DFT results

PBEsol+DMFT gives AgCuO₂ (Pmmm) a maximum long-time d-shell magnetic moment in the paramagnetic phase of 0.376 Bohr magnetons, a largest unscreened (instantaneous) d-shell local moment of 0.843 Bohr magnetons and a mass enhancement m*/m of 1.900.
rVV10 gives CeNI (P4/nmm) a directional harmonic mean hole mass ⟨1/mh*⟩⁻¹ of 0.640 m_0, a shear modulus (VRH average) of 25.28 GPa, a Young's modulus (Voigt–Reuss–Hill average) of 62.31 GPa, an elastic stiffness coefficient c11 of 125.5 GPa and an elastic stiffness coefficient c12 of 32.79 GPa.
DFT-HSE06 gives Ba₂Zn₄Al₂SiGe (Amm2) (-1.5% strain applied along the [001] axis) a mean atomic volume of 21.9 Å^3/atom.
DFT (LDA) predicts that Pt₃Si₂ (Cmcm) has a density of states N(E) averaged over approximately EF ± 0.4 eV of 0.330 states/eV per atom.
DFT-PBEsol gives Ga₂Al₂P₃Sb (C2) (pressure: 6 GPa) a calculated smallest direct gap of 0.927 eV.
DFT-PBEsol gives SrCu₂O₂ (I4₁/amd) (+1% strain applied along the [001] axis) a strain energy per atom of 0.613 meV/atom and a σ_uniaxial (tensile > 0) of 1.368 GPa.
DFT-PBEsol predicts that Hf₃GeSn₂ (P3m1) has a wavenumber of the lowest-lying optical phonon at the Brillouin zone centre (negative if imaginary) of 18.51 1/cm.
DFT-PBEsol predicts that RuPt₂Al₄ (R3̄m) has a mean atomic volume of 15.0 Å^3/atom.
rMS-RPBEl gives Ag₅AuCu₂ (I4/mmm) a density of states N(E) averaged over approximately EF ± 0.2 eV of 0.278 states/eV per atom.
DFT-PBEsol predicts that MgHg₃SeTe₃ (R3m) has a shear modulus (VRH average) of 13.65 GPa, a Young's modulus (Voigt–Reuss–Hill average) of 36.93 GPa, an elastic stiffness coefficient c11 of 66.34 GPa, an elastic stiffness coefficient c12 of 34.37 GPa, an elastic stiffness coefficient c13 of 27.36 GPa and an elastic stiffness coefficient c33 of 64.84 GPa.
MACE-MPA-0 (machine-learned potential) predicts that VCrIr₃Fe₃ (P6̄m2) has a wavenumber of the lowest-lying optical phonon at the Brillouin zone centre (negative if imaginary) of 79.27 1/cm.
MACE-MPA-0 (machine-learned potential) predicts that Eu₂PdCuP₂ (P6̄m2) has a mean atomic volume of 20.3 Å^3/atom.
DD-RSH-CAM gives K2Li2SnTe4 (C222) a calculated smallest direct gap of 2.272 eV.
DFT-r2SCAN gives Sr₃Sc₂Ag₂O₅Se₂ (I4/mmm) (remark: without LO-TO splitting) a highest optical phonon frequency at Γ of 755 1/cm.
rVV10 gives ZnSbP (P3m1) a wavenumber of the lowest-lying optical phonon at the Brillouin zone centre (negative if imaginary) of 68.27 1/cm.
Experimentally, MgSiO3 (enstatite (orthorhombic)) has a refractive index of 1.65 (at 589 nm, single value). G0W0+BSE predicts that MgSiO3 (R32) has a n at 589 nm including e–h interaction of 1.749.
DFT-r2SCAN gives RbKCaSnO₄ (P2/m) (biaxial ε∥ = -3%, (001) plane) a strain energy per atom of 19.33 meV/atom and an average in-plane stress (tensile positive) of -7.076 GPa.
When YBi2O4Br (P4/mmm) is measured, the volume is 17.10 Å³/atom (diffraction). rMS-RPBEl predicts that YBi₂O₄Br (P4/mmm) has a mean atomic volume of 18.0 Å^3/atom.
DFT-HSE06 predicts that Tl2LiYI6 (Fm-3m) has a ρ_calc of 5.094 g cm⁻³, a mean NN distance of 3.180 angstrom, an a of 11.82 angstrom and a mean Tl-site bond distance (CN = 12) of 4.179 angstrom.
DFT-HSE06 predicts that Ba₃In₂As₄ (C2/m) has a calculated smallest direct gap of 0.683 eV.
evGW@r²SCAN gives MgCdZn₂Te₄ (Amm2) a calculated energy gap of 2.59 eV.
HSE03 predicts that TiTa₃V₂N₆ (R32) (lattice fixed to that of TiTa₃Nb₂N₆) has a calculated energy gap of 0.00 eV.
DFT-HSE06 gives ScIrCoGa (F4̄3m) a mean atomic volume of 14.1 Å^3/atom.
DFT-r2SCAN gives RbLiCdTe2 (I-4m2) a calculated energy gap of 1.94 eV.